TaWGeSi$_3$(010) slab [Amm2], 4.6 Å film
functional: DFT (PBE)
calculated band gap: 0.0 eV

MnP-type iridium monosilicide
functional: SevenNet-l3i5 (machine-learned potential)
formation energy: -0.7 eV per atom
experimental value: formation enthalpy = -128.8 kJ/mol, or -0.6675 eV/atom (powder, high-temperature direct synthesis calorimetry)

Au4Cu [C2/m], (001) surface, 11.7 Å film
functional: DFT (PBE)
density of states within about 0.2 eV of the Fermi level: 0.311 states/eV per atom

Ti$_2$NbAl$_9$ [P$\bar{1}$], neutral V$_{Al}$ defect (site 4 of 4), 24-atom cell, from the pure elements
functional: revTPSS
remark: doubtful: it includes the strain energy of another functional's geometry
formation energy: 2.7 eV

SnO$_2$ (stannic oxide) [P3$_2$21], (0001) surface plane, 10.4 Å film
functional: HSE06 hybrid DFT
calculated band gap: 3.4 eV
experimental value: bulk SnO2 (rutile, P42/mnm): band gap = 3.7 eV

TiMoS$_2$Se$_2$ [P$\bar{6}$m2]
functional: r²SCAN+D3(BJ)
lattice constant a: 3.318 Å
lattice constant c: 12.41 Å

Ti$_2$Si$_3$C$_5$ [P3m1], Nb$_{Ti}$ defect (site 1 of 2), 25% Nb
functional: DFT-LDA
remark: doubtful
net spin moment of the cell: 0.496 μB
largest spin moment on one atom: 0.236 μB

GeSi7 [I-42m], neutral Ge vacancy, 32-atom cell, Ge-rich
functional: PET-OMAD-S (machine-learned potential)
formation energy: 3.4 eV